DFT results

When tetragonal TaAu₄ [I4/m, #87] is calculated with LAK, the volume is 18.4 Å³/atom.
When hexagonal Ni₃GaSi₂ [P6/mmm, #191] is calculated with DFT-PBEsol (remark: without LO-TO splitting), the highest zone-center phonon frequency is 416 cm-1.
We ran PET-OMat-S+D3(BJ) (machine-learned potential) on InGaTe2 [P3m1] and found that its volume is 32.4 Å³/atom.
When Ni4Ag [C2/m] is calculated with BEEF-vdW, the density of states within about 0.4 eV of the Fermi level is 1.394 states/eV per atom, the spin polarisation near the Fermi level is -68.57 % and the largest spin moment on one atom is 0.684 μB.
We ran HISS on cubic Y₆AlGaN₂ [Fm-3m, #225] and found that its lowest optical phonon at the zone centre (negative if imaginary) is 50.64 cm⁻¹.
We ran WC on cubic TaNiSi [F-43m, #216] (at 15 GPa) and found that its volume is 13.9 Å³/atom.
We ran DFT (LDA) on Mg2Pb3S5 [R-3m] (-1% uniaxial strain along [1-100]) and found that its volume is 21.6 Å³/atom.
We ran DFT-r2SCAN on V6WMo [P4/mmm] and found that its phonon-limited resistivity at 300 K is 17.0 μΩ cm.
We ran DFT-r2SCAN on CdCo2P2 [I4/mmm] (+1.5% biaxial strain in the (100) plane) and found that its volume is 13.4 Å³/atom.
When trigonal Cr₂S₃Se [P3m1, #156] (at 4 GPa) is calculated with r²SCAN+D3(BJ) (remark: doubtful: the gap is so narrow that the bands may be crossed or inverted), the calculated smallest direct gap is 0.606 eV.
When Ta3NbV4Al4 [Pmm2] is calculated with DFT-PBEsol, the bulk modulus is 180 GPa.
We ran HSE12 on tetragonal Ag₂AuTlTiSe₄ [P-42m, #111] (on the lattice of Ag2AuTlTiS4) (remark: without LO-TO splitting) and found that its highest zone-center phonon frequency is 333 cm-1.
When orthorhombic NiCu₃ [Cmmm, #65] is calculated with AM05, the volume is 10.9 Å³/atom.
We ran DFT-HSE06 on rhombohedral MgHfP₂ [R-3m, #166] and found that its density of states within about 0.4 eV of the Fermi level is 0.095 states/eV per atom.
When Ti2Se [P63/mmc] is calculated with DFT-r2SCAN, the lowest optical phonon at the zone centre (negative if imaginary) is 99.16 cm⁻¹.
We ran DFT-r2SCAN on trigonal Al₃AsSb₂ [P3m1, #156] (at 0.5 GPa) and found that its volume is 27.0 Å³/atom.
We ran DFT (LDA) on trigonal BaZnOTe [P3m1, #156] and found that its lowest optical phonon at the zone centre (negative if imaginary) is 69.97 cm⁻¹.
As measured, unstrained V3Pt (Pm-3n) has a volume of 13.89 Å³/atom (diffraction). When A15 V₃Pt [Pm-3n, #223] (+0.8% biaxial strain in the (001) plane) is calculated with DFT-PBEsol, the volume is 13.6 Å³/atom.
When MgFeO2 [P4/mmm] is calculated with DFT (LDA), the density of states within about 0.2 eV of the Fermi level is 0.711 states/eV per atom, the mean Fermi velocity is 2.315 10⁵ m/s, the spin polarisation near the Fermi level is -62.39 % and the largest spin moment on one atom is 3.373 μB.
We ran DFT (LDA) on AgHg2AlSe4 [I-42m] and found that its volume is 26.0 Å³/atom.
We ran DFT-HSE06 on cubic Ba₂TiPdO₆ [Fm-3m, #225] (on the lattice of Ba2ZrPdO6) and found that its calculated band gap is 1.81 eV.
When hexagonal CsRbBr₂ [P-6m2, #187] is calculated with DFT-r2SCAN, the mean electronic relative permittivity is 2.446, the long-wavelength refractive index (mean over directions) is 1.564 and the birefringence (extraordinary less ordinary index) is 0.031.
When cubic Co₅Al₃ [Im-3m, #229] is calculated with DFT-HSE06, the bulk modulus is 76 GPa.
When rhombohedral Ti₃Mo₂ [R-3m, #166] (+1% biaxial strain in the (0001) plane) is calculated with DFT-r2SCAN, the volume is 16.4 Å³/atom.